DFT results

Task: estimate the HSE06+D3 result for monoclinic C7H5As in Pc.
Answer: calculated minimum direct band gap 3.703 eV, G_VRH 2.66 GPa, VRH-averaged elastic modulus E 7.03 GPa and ν_H 0.324

Task: estimate the PBEsol+SOC result for tetragonal Co3ZrSc2 in P4/mmm.
Answer: highest spin moment of any atom 0.483 Bohr magnetons and magnitude of the largest atomic orbital magnetic moment 0.024 Bohr magnetons

Task: estimate the HSE06+D3 result for C6H14N4O4S2 in P-1 (at 0.5 GPa).
Answer: lattice parameter a 5.829 Å, lattice parameter b 7.370 Å, c lattice constant 8.313 Å, theoretical density 1.530 g/cm³, mean nearest-neighbor separation 1.145 Å and minimum distance from O to its nearest neighbors 1.211 Å
When C6H14N4O4S2 (P-1) is measured, a = 6.03, b = 7.511, c = 8.414 Å (single crystal, 100 K, single-crystal X-ray diffraction, on the paper's own axes).

Task: estimate the r²SCAN result for cubic Cr2Ti in Fd-3m (+1.2% uniaxial strain along [111]).
Answer: lattice parameter a 6.818 Å, theoretical density 6.367 g/cm³, mean nearest-neighbor separation 2.540 Å, minimum distance from Cr to its nearest neighbors 2.398 Å, longest Cr bond length in the first coordination shell 2.423 Å and average transverse strain -0.384 %
When unstrained Cr2Ti (Fd-3m) is measured, a = 6.939 Å (polycrystal, Powder X-ray diffraction with Si standard).

Q: What does PBEsol give for FeSi-type chromium monosilicide (+3% biaxial strain in the (110) plane, other dimensions held)?
A: The strain energy is 32.28 meV atom⁻¹ and the mean in-plane stress σ_∥ (positive = tensile) is 13.66 GPa.

Task: estimate the LDA result for hexagonal GaMg2 in P-62c.
Answer: DOS near E_F (about ±0.4 eV) 0.358 states/eV per atom

Q: What does r2SCAN+D3(BJ) give for triclinic C4H10O in P1 (remark: without LO-TO splitting)?
A: The highest Γ-point phonon frequency is 3466 cm^-1.

Task: estimate the PBEsol result for rhombohedral Pb5Pt2 in R-3m.
Answer: lowest zone-center optical phonon frequency (negative if imaginary) 35.39 cm^-1

Q: What does r2SCAN+D3(BJ) give for triclinic C4H5BrClN3 in P-1 (at 1 GPa)?
A: The lowest zone-center optical phonon frequency (negative if imaginary) is 55.12 cm^-1.

Task: estimate the PBEsol result for orthorhombic PtTi3B4 in Pmmm.
Answer: DOS near E_F (about ±0.2 eV) 0.317 states/eV per atom

Q: What does HSE06 give for Nb6FeBi2 in P-62m (remark: without LO-TO splitting)?
A: The highest Γ-point phonon frequency is 243 cm^-1.

Task: estimate the LDA result for trigonal W2TaS4Se2 in P3m1.
Answer: DOS near E_F (about ±0.2 eV) 0.306 states/eV per atom

Q: What does PBEsol give for tetragonal In8O8Te3S in P4/mmm?
A: The DOS near E_F (about ±0.4 eV) is 0.229 states/eV per atom.

Task: estimate the WC result for cubic SnFe2Zr in Fm-3m (remark: without LO-TO splitting).
Answer: highest Γ-point phonon frequency 242 cm^-1

Task: estimate the PBEsol result for monoclinic Sb2AsTe in C2/m (P2/m order with 50% unlike pairs).
Answer: volume per atom 27 Å³/atom

Q: What does PBEsol give for trigonal ZrCaSeO6 in P312 (remark: doubtful)?
A: The directional harmonic mean hole mass ⟨1/m_h*⟩⁻¹ is 5.943 mₑ.

Task: estimate the PET-OMat-S+D3(BJ) (machine-learned potential) result for trigonal SnAl2MgO6 in P-3m1 (at 1.5 GPa).
Answer: volume per atom 11 Å³/atom

Task: estimate the rVV10 result for C8H18N2Te4 in C2/m.
Answer: volume per atom 13 Å³/atom

Q: What does SCAN0 give for orthorhombic In2B2N3As in Imm2?
A: The calculated minimum direct band gap is 1.501 eV.

Q: What does r²SCAN give for monoclinic SnHgCu2SSe3 in Cm (-1.5% uniaxial strain along [001])?
A: The volume per atom is 24 Å³/atom.

Q: What does PBEsol give for full-Heusler GaFeCo2?
A: The elastic stiffness c12 is 181.8 GPa, the elastic stiffness c44 is 145.8 GPa, the highest spin moment of any atom is 2.722 Bohr magnetons, the ν_H is 0.307, the polycrystalline longitudinal sound velocity is 6.163 km/s and the transverse sound velocity v_t of the polycrystalline aggregate is 3.253 km/s.

Q: What does PBEsol give for monoclinic HfNaPO5 in C2/c?
A: The calculated minimum direct band gap is 4.498 eV.

Task: estimate the PBEsol result for rhombohedral Cd2Mg2S3Te in R3m.
Answer: directional harmonic mean hole mass ⟨1/m_h*⟩⁻¹ 0.398 mₑ

Q: What does r²SCAN give for orthorhombic Hg6SSe2Te3 in Pmm2?
A: The lowest zone-center optical phonon frequency (negative if imaginary) is 11.48 cm^-1.

Q: What does MGGAC give for tetragonal CuNaC2 in P4/mmm?
A: The average electron effective mass is 0.36 mₑ.

Q: What does LDA give for orthorhombic O (oxygen) in Cmme?
A: The volume per atom is 11 Å³/atom.

Q: What does rev-vdW-DF2 give for rhombohedral Ag2TeBr6 in R-3 (R-3 order with 67% unlike pairs)?
A: The volume per atom is 29 Å³/atom.

Q: What does r²SCAN give for monoclinic Zn4Ru2Y3 in C2/m (+2% biaxial strain in the (001) plane)?
A: The longest Y bond length in the first coordination shell is 3.848 Å and the strain perpendicular to the (001) plane is -2.043 %.

Task: estimate the LAK result for rhombohedral Ga3Ra2BaSi3H3 in R3.
Answer: calculated minimum direct band gap 1.450 eV

Task: estimate the PBEsol result for rutile vanadium dioxide (-0.75% uniaxial strain along [110]).
Answer: DOS near E_F (about ±0.2 eV) 0.498 states/eV per atom, spin polarization around the Fermi energy 85.05 %, highest spin moment of any atom 0.808 Bohr magnetons, strain energy 0.844 meV atom⁻¹ and σ_uniaxial (tensile > 0) -3.648 GPa

Q: What does HSE06 give for tetragonal Ga5CoZr in P4/mmm?
A: The DOS near E_F (about ±0.2 eV) is 0.271 states/eV per atom.

Q: What does SevenNet-l3i5 (machine-learned potential) give for cubic NbAlCa2O6 in Fm-3m?
A: The B_0 is 176 GPa.